First-principles data

1. Ag1 In1 Se2 [Pmn2₁, no. 31]: PBEsol volume 28 Å3/atom; vs observed: Ag1 In1 Se2 (I-42d): volume 27.00 Å³/atom (diffraction)
2. F1 O3 Se1 Tl1 [P2₁/m, no. 11]: r2SCAN volume 16 Å3/atom